Calculated properties

- AlSb in F$\bar{4}$3m, Li dopant on an Al site (Li$_\text{Al}$), 1 in 27: HLE16 highest spin magnetic moment among all atomic sites 0.168 μ_B
- MoSeTe in P63mc: HSE06 computed bandgap 1.11 eV
- HfPdNiAl in P$\bar{3}$m1, neutral Pd antisite on the Hf site (Pd$_\text{Hf}$), 32-atom cell, from the pure elements: r²SCAN+SOC (remark: doubtful: it includes the strain energy of another functional's geometry) formation enthalpy 2.00 eV
- TiVMoPt in F-43m: PET-MAD-S 1.6 (machine-learned potential) longitudinal sound speed in the polycrystalline material 5.247 km s⁻¹, transverse elastic wave velocity in the polycrystal 2.612 km s⁻¹, Debye temperature from elastic constants 355.9 K
- Y2Sc5GaN8 in C222, neutral N interstitial, 32-atom cell, from the pure elements: PBEsol formation enthalpy 1.34 eV
- Sr$_{5}$Au$_{2}$Ag in Fmmm, Cu dopant on an Au site (Cu$_\text{Au}$) (site 2 of 2), 1 in 8: PBEsol density of electronic states g(E) within roughly 0.4 eV on either side of the Fermi level 0.646 states/eV per atom
- CaLaSe$_{2}$ in I4$_{1}$/amd, (001) facet, 11.9 Å film: PBEsol surface formation energy 0.50 J m⁻²
- Cu$_{2}$NbVO$_{6}$ in R3: AM05 (remark: doubtful: it includes the strain energy of another functional's geometry) energy relative to the composition-weighted average of CuVO$_{3}$ and CuNbO$_{3}$ in their R$\bar{3}$ forms 3.369 meV atom⁻¹
- Sr$_{4}$Ca$_{4}$Si$_{3}$Ge in I4mm: optPBE-vdW E$_{form}$ -0.51 eV/atom
- MgScGa in P6$_{3}$/mmc, (10$\bar{1}$0) facet, 8.2 Å film: HSE12s work function 3.88 eV
- Mg$_{2}$ZnS$_{2}$Se in Cmc2$_{1}$, (110) facet, 12.0 Å film: SCAN+rVV10 valence band maximum below the vacuum level 6.68 eV
- CuGa$_{2}$AsTe$_{2}$, (100) thin film, about 10 Å thick (on the ordered crystal's own axes), with Sb for the outermost As: r²SCAN electron affinity (EA) 4.06 eV
- Ti$_{3}$Sn in Pm$\bar{3}$m, Ce dopant on a Ti site (Ce$_\text{Ti}$), 1 in 24: r²SCAN+SOC density of electronic states g(E) within roughly 0.4 eV on either side of the Fermi level 1.281 states/eV per atom
- Fe$_{4}$ZnGa in C2/m, (100) facet, 14.0 Å film: r²SCAN work function 3.83 eV
- tungstenite (WS$_{2}$) in P6$_{3}$/mmc: HSE06@PBE computed minimum direct band gap 2.270 eV; vs experimental value: smallest direct gap = 1.97 eV (spectroscopic ellipsometry)
- NaGaO$_{2}$ in Pna2$_{1}$, (010) facet, 3.6 Å film: SevenNet-0 (machine-learned potential) surface formation energy 0.97 J m⁻²
- CrIr$_{4}$ in I4/m, (001) facet, 9.4 Å film: MS1 net magnetization 0.44 μB per atom
- Rh in Fm-3m, neutral Rh interstitial, 27-atom cell, from the pure elements: r²SCAN formation enthalpy 7.87 eV
- HfIn$_{2}$, (010) thin film, about 14 Å thick: PBEsol work function 3.96 eV
- Ga$_{2}$AsSb in P3m1, Al dopant on a Ga site (Al$_\text{Ga}$) (next to 4 Sb), 1 in 16: AM05 (remark: doubtful: it includes the strain energy of another functional's geometry) energy of substitution 0.11 eV
- BaIrPdIn$_{2}$ in Cmme, Pb dopant on an In site (Pb$_\text{In}$) (5-fold site), 1 in 12: PBEsol energy of substitution 0.27 eV
- ThTa$_{2}$O$_{7}$ in C2/m, N dopant on an O site (N$_\text{O}$) (site 1 of 7), 1 in 28: r²SCAN computed widest band gap in the vicinity of the Fermi level 1.635 eV, computed energy of the lowest unoccupied state relative to the highest occupied state 1.635 eV
- Ga$_{4}$Al$_{4}$AsSb$_{7}$ in Cm, Sn dopant on an Al site (Sn$_\text{Al}$) (site 4 of 4), 1 in 12: PET-OMat-S (machine-learned potential) energy of substitution 0.66 eV
- LiTaCoGa in F-43m, (110) surface, 4.1 Å film: PBEsol work function 3.38 eV